Simulation summary

When nitrogen on the oxygen site (next to 1 P) in VY₂PO₈ (I4̄m2) (on 1 of 24 sublattice sites) is calculated with PBEsol, the total spin magnetic moment of the cell is 1 Bohr magnetons and the maximum local spin moment is 0.512 Bohr magnetons. We ran r2SCAN+SOC on a neutral Al-on-Y antisite (4-fold site) in Y3Al2 (P4/mbm) (30-atom cell, Al-rich) and found that its defect formation energy is -0.76 eV. We ran r2SCAN on antimony on the bismuth site in BiYMg₂O₆ (R3) (on 1 of 4 sublattice sites) and found that its a is 5.381 angstrom, its c lattice constant is 14.43 angstrom, its mean dopant–neighbour distance over the 6 closest atoms is 2.013 angstrom and its volume change per atom is -1.039 %. We ran rev-vdW-DF2 on a (110)-oriented SnHgCa₂ surface (Fm3̄m) (film thickness 13.3 Å) (remark: doubtful: it includes the strain energy of another functional's geometry) and found that its surface formation energy is 0.74 J/m^2. We ran HSE06 on titanium on the gallium site in 2H-copper gallium oxide (P6₃/mmc) (on 1 of 8 sublattice sites) and found that its calculated energy gap between occupied and unoccupied states is 1.385 eV, its total spin magnetic moment of the cell is 0.998 Bohr magnetons and its maximum local spin moment is 0.901 Bohr magnetons. When a (11-20) film of Zn₂MgSrGe₂ (thickness ≈ 9 Å, indices referred to the ordered cell) is calculated with LDA, the electron work function is 3.20 eV. We ran HSE06 on a (001)-oriented barium tellurate surface (P2₁/c) (film thickness 13.5 Å) and found that its CBM depth below vacuum is 2.07 eV. We ran PBEsol on a neutral In vacancy in InAl4P4As (R3m) (40-atom cell, from the pure elements) (remark: doubtful) and found that its defect formation energy is 3.74 eV. When double perovskite YBa₂SbO₆ is calculated with HSE06, the a is 8.414 angstrom. When it is measured, a = 8.403 Å. We ran HISS on a (010)-oriented Al₆Ni₅Pt surface (Cmmm) (film thickness 18.5 Å) and found that its electron work function is 4.95 eV. We ran PBEsol on hydrogen on the oxygen site (2-fold site) in W₂NaRb₃O₈ (P3̄m1) (on 1 of 16 sublattice sites) and found that its total spin magnetic moment of the cell is 1 Bohr magnetons and its maximum local spin moment is 0.242 Bohr magnetons. When a (101)-oriented Cs₂SCl₄Br₂ surface (I4/mmm) (film thickness 11.9 Å) is calculated with HSE06, the surface formation energy is 0.06 J/m^2. We ran LDA+U on a (112̄0)-oriented ilmenite nickel(II) titanate surface (R3̄) (film thickness 7.5 Å) (remark: not the ground state) and found that its valence band maximum below the vacuum level is 6.79 eV. When the (010) surface of InGa4As5 (Cm) (6.1 Å film) is calculated with PET-OMat-S (machine-learned potential), the surface formation energy is 0.54 J/m^2. When TaCo2Al (Fm-3m) is calculated with optPBE-vdW, the net spin moment is 0.50 μB per atom. As measured, it has a saturation moment per atom of 0.375 μB (L2_1). We ran PBEsol on Cd substituting for Sn in Y3SnC (Pm-3m) (1 in 8) and found that its substitutional energy is 1.24 eV. We ran N12 on the (110) surface of HfPd2Ag (P4/mmm) (7.2 Å film) and found that its electron work function is 4.08 eV. When the (11-20) surface of Ga2AlBAs4 (R3m) (5.8 Å film) is calculated with HSE06, the calculated band gap is 0.73 eV. When nickel on the vanadium site in scheelite-type yttrium orthovanadate (with 10% nickel) is calculated with PBEsol (remark: doubtful: the cells may be in different spin or electronic states, so their differences needn't come from the stated change), the total spin magnetic moment of the cell is 3 Bohr magnetons and the maximum local spin moment is 1.334 Bohr magnetons. We ran PBEsol on a (101̄0)-oriented InPd₂La₃Mg₃ surface (P6̄2m) (film thickness 13.0 Å) and found that its surface formation energy is 1.05 J/m^2. We ran PBEsol+DMFT on Ti2GaC MAX phase (P63/mmc) and found that its largest local d moment surviving at long times in the paramagnet is 0.090 Bohr magnetons and its maximum equal-time d-shell moment is 1.550 Bohr magnetons. When a (112̄0)-oriented Cu₄Co₃ surface (R3m) (film thickness 3.7 Å) is calculated with PBEsol, the electron work function is 4.52 eV. When the (100) surface of CsRbSb2S4 (C2) (15.8 Å film) is calculated with r2SCAN, the valence band maximum below the vacuum level is 4.36 eV. We ran r2SCAN on indium on the silver site in AgNiRu₂ (Cmmm) (on 1 of 9 sublattice sites) and found that its a is 5.130 angstrom, its b is 8.124 angstrom, its c lattice constant is 2.643 angstrom, its mean dopant–neighbour distance over the 12 closest atoms is 2.717 angstrom and its volume change per atom is 0.666 %. We ran r2SCAN on a neutral sodium vacancy (site 1 of 2) in LaNa₃Cl₆ (R3̄) (30-atom supercell) and found that its avg. 1NN radial relaxation around the defect (+ outward, − inward) is 0.080 angstrom and its largest displacement magnitude among host-lattice atoms is 0.081 angstrom. When Yb₅Si₃ (P6₃/mcm) is calculated with r2SCAN, the mean atomic volume is 25.2 A^3/atom. We ran HISS on C15 Co₂Nb (Fd3̄m) and found that its calculated band gap is 0.00 eV. Measurements on Co2Nb (Fd-3m) find a band gap of 0 eV (MgCu2 type, a metal, no gap). When ZrIrAl2 (Cmcm) is calculated with TASK, the N(E) within ~0.4 eV of E_F is 0.424 states/eV per atom. We ran r2SCAN on Zn₂Ni₆C (Fm3̄m) and found that its N(E) within ~0.2 eV of E_F is 0.185 states/eV per atom. When the (010) surface of bowieite (rhodium(III) sulfide) (film thickness 6.0 Å) is calculated with r2SCAN, the average nearest-neighbor distance is 2.286 angstrom, the distance between the top and bottom atomic planes of the slab is 5.269 angstrom and the smallest interatomic separation is 2.238 angstrom. We ran r2SCAN+D4 on a neutral F vacancy (site 4 of 4) in GaF3 (Cmcm) (24-atom cell, Ga-rich) and found that its defect formation energy is 2.08 eV. When Al₅GaPAs₅ (Pmm2) is calculated with HSE06, the calculated maximum bandgap in the neighbourhood of the Fermi energy is 2.031 eV and the calculated energy gap between occupied and unoccupied states is 2.031 eV.